First-principles data

According to DFT-PBEsol, HgTe (P3221) (+2.25% biaxial strain in the (0001) plane, other dimensions held) (remark: without LO-TO splitting) has a highest-frequency Γ mode without LO–TO splitting of 165 cm-1. Experimentally, HgTe (zinc blende, F-43m) has a highest zone-centre phonon of 116 cm⁻¹ (film, 1.5 K, resonant Raman scattering).

According to PBEsol+D3, CaCd₂As₂ (P3̄m1) (-0.5% isotropic strain within the (0001) plane) (remark: without LO-TO splitting) has a highest-frequency Γ mode without LO–TO splitting of 201 cm-1.

At the PET-OMat-S (machine-learned potential) level, Na₂Fe₃P₂Cl₂ (C2/c) (remark: without LO-TO splitting) shows a highest-frequency Γ mode without LO–TO splitting of 390 cm-1.

At the PET-OMAD-S (machine-learned potential) level, In₆P₃As₂Sb (P4̄m2) (remark: without LO-TO splitting) shows a highest-frequency Γ mode without LO–TO splitting of 309 cm-1.

According to DFT-PBEsol, ordered Sc₀.₅Ga₀.₅N (R3̄m) (at the lattice parameters of ScInN₂) (remark: without LO-TO splitting) has a highest-frequency Γ mode without LO–TO splitting of 526 cm-1.

At the DFT-PBEsol level, ordered Mg₀.₅Cd₀.₅Se (R3m) (remark: without LO-TO splitting) shows a highest-frequency Γ mode without LO–TO splitting of 278 cm-1.

According to PBE+D3(BJ), Bi₂O₂Se (I4/mmm) (-1.6% [001] uniaxial strain) (remark: without LO-TO splitting) has a highest-frequency Γ mode without LO–TO splitting of 434 cm-1.

At the PET-MAD-S 1.6 (machine-learned potential) level, ordered Sn₀.₃Ge₀.₄Si₀.₃ (Cm) (remark: without LO-TO splitting) shows a highest-frequency Γ mode without LO–TO splitting of 419 cm-1.

According to DFT-PBEsol, ordered Si₀.₁₂₅Ge₀.₈₇₅ (P4̄3m) (-1% isotropic strain within the (110) plane) (remark: without LO-TO splitting) has a highest-frequency Γ mode without LO–TO splitting of 391 cm-1.

At the PBE+D3(BJ) level, ordered In₀.₅Ga₀.₅S (P6₃mc) (remark: without LO-TO splitting) shows a highest-frequency Γ mode without LO–TO splitting of 322 cm-1.

According to PET-MAD-S 1.6 (machine-learned potential), a sheet of SnSSe (remark: without LO-TO splitting) has a highest-frequency Γ mode without LO–TO splitting of 332 cm-1.

At the DFT-PBEsol level, CsCl-type CaCd (remark: without LO-TO splitting) shows a highest-frequency Γ mode without LO–TO splitting of 150 cm-1.

At the PET-OMat-S (machine-learned potential) level, K₂Mg₂SbBi (P4mm) (remark: without LO-TO splitting) shows a highest-frequency Γ mode without LO–TO splitting of 245 cm-1.

At the AM05+SOC level, InN (F-43m) (remark: without LO-TO splitting) shows a highest-frequency Γ mode without LO–TO splitting of 448 cm-1. Experiment gives InN (F-43m) a highest zone-centre phonon of 457 cm⁻¹ (film, Raman scattering).

According to DFT-PBE, BaPbZr₂O₆ (Amm2) (remark: without LO-TO splitting) has a highest-frequency Γ mode without LO–TO splitting of 686 cm-1.

According to PET-OMat-S (machine-learned potential), CuPt-ordered In₀.₅Ga₀.₅Sb (-1% [112̄0] uniaxial strain) (remark: without LO-TO splitting) has a highest-frequency Γ mode without LO–TO splitting of 194 cm-1.

At the DFT (LDA) level, cubic VC (remark: without LO-TO splitting) shows a highest-frequency Γ mode without LO–TO splitting of 575 cm-1.

According to DFT-r2SCAN, Ga2NP (P3m1) (remark: without LO-TO splitting) has a highest-frequency Γ mode without LO–TO splitting of 578 cm-1.

According to DFT-PBEsol, anhydrite (CaSO₄) (+1% isotropic strain within the (100) plane) (remark: without LO-TO splitting) has a highest-frequency Γ mode without LO–TO splitting of 1098 cm-1. In experiments on unstrained CaSO4 (Cmcm), the highest zone-centre phonon is 1160 cm⁻¹ (Raman).

According to GFN1-xTB (tight binding), Ga₄P₂AsSb (Cm) (remark: without LO-TO splitting) has a highest-frequency Γ mode without LO–TO splitting of 315 cm-1.

At the DFT-PBEsol level, SiO₂ (Ama2) (+2% isotropic strain within the (100) plane) (remark: without LO-TO splitting) shows a highest-frequency Γ mode without LO–TO splitting of 1196 cm-1. Experimentally, unstrained SiO2 (rutile (stishovite), P42/mnm) has a highest zone-centre phonon of 967 cm⁻¹ (Raman scattering).

According to r²SCAN+D3(BJ), SnPtS₄ (P3m1) (remark: without LO-TO splitting) has a highest-frequency Γ mode without LO–TO splitting of 366 cm-1.

According to PET-OMat-S (machine-learned potential), LiCrC₂O₆ (R32) (remark: without LO-TO splitting) has a highest-frequency Γ mode without LO–TO splitting of 1410 cm-1.

At the DFT (LDA) level, CdZnSn2O6 (R3) (remark: without LO-TO splitting) shows a highest-frequency Γ mode without LO–TO splitting of 619 cm-1.